PBEsol run on LuIrAl (space group P-62m, no. 189), -2.4% equibiaxial strain in (0001) (remark: without LO-TO splitting) finished: highest-frequency Γ mode without LO–TO splitting = 341 cm-1
r2SCAN run on HfZrS2Te2, two-dimensional structure (remark: doubtful: the k-mesh, or the interpolation on it, may be too coarse; without LO-TO splitting) finished: highest-frequency Γ mode without LO–TO splitting = 298 cm-1
PBEsol run on Ti2Co4Al3 (space group P-3m1, no. 164) (remark: without LO-TO splitting) finished: highest-frequency Γ mode without LO–TO splitting = 369 cm-1
PET-MAD-S 1.6 (machine-learned potential) run on ScAlN2 (space group R-3m, no. 166) (remark: without LO-TO splitting) finished: highest-frequency Γ mode without LO–TO splitting = 726 cm-1
HSE06+D3 run on CO2 phase III (remark: without LO-TO splitting) finished: highest-frequency Γ mode without LO–TO splitting = 2452 cm-1; vs lab value: CO2 (alpha-CO2 (cubic), Pa-3): highest zone-centre phonon = 2344 cm⁻¹ (film, 65 K, infrared transmission spectroscopy)
PET-OMAD-S (machine-learned potential) run on Cd2Zn4S5Te (space group P3, no. 143) (remark: without LO-TO splitting) finished: highest-frequency Γ mode without LO–TO splitting = 319 cm-1
MACE-MPA-0 (machine-learned potential) run on PdPt6Au2In3 (space group P3m1, no. 156) (remark: without LO-TO splitting) finished: highest-frequency Γ mode without LO–TO splitting = 162 cm-1
SevenNet-0 (machine-learned potential) run on GeSi3C3 (space group R3m, no. 160) (remark: without LO-TO splitting) finished: highest-frequency Γ mode without LO–TO splitting = 1039 cm-1
r2SCAN run on TiPt2Al (space group P4/mmm) (remark: without LO-TO splitting) finished: highest-frequency Γ mode without LO–TO splitting = 336 cm-1
PET-OMat-S (machine-learned potential) run on SnGe4Si7 (space group Cm) (remark: without LO-TO splitting) finished: highest-frequency Γ mode without LO–TO splitting = 454 cm-1
rVV10 run on Ti3S4Te2 (space group C2/m) (remark: without LO-TO splitting) finished: highest-frequency Γ mode without LO–TO splitting = 350 cm-1
PBEsol run on Pb4CdSeTe4 (space group I4/mmm, no. 139) (remark: without LO-TO splitting) finished: highest-frequency Γ mode without LO–TO splitting = 165 cm-1
MACE-MPA-0 (machine-learned potential) run on GeBi2Te4 (space group I-4m2, no. 119) (remark: without LO-TO splitting) finished: highest-frequency Γ mode without LO–TO splitting = 106 cm-1; vs lab value: GeBi2Te4 (R-3m): highest zone-centre phonon = 152 cm⁻¹ (single crystal, 300 K, Raman scattering)
GFN1-xTB (tight binding) run on Nb2SSe3 (space group P3m1, no. 156) (remark: without LO-TO splitting) finished: highest-frequency Γ mode without LO–TO splitting = 316 cm-1
SevenNet-0 (machine-learned potential) run on Li2YbYF8 (space group I-4) (remark: without LO-TO splitting) finished: highest-frequency Γ mode without LO–TO splitting = 409 cm-1
r2SCAN run on ε-FeSi (space group P213, no. 198), 8 GPa (remark: without LO-TO splitting) finished: highest-frequency Γ mode without LO–TO splitting = 512 cm-1; vs lab value: FeSi (cubic B20, P213) at ambient pressure: highest zone-centre phonon = 436 cm⁻¹ (Raman scattering)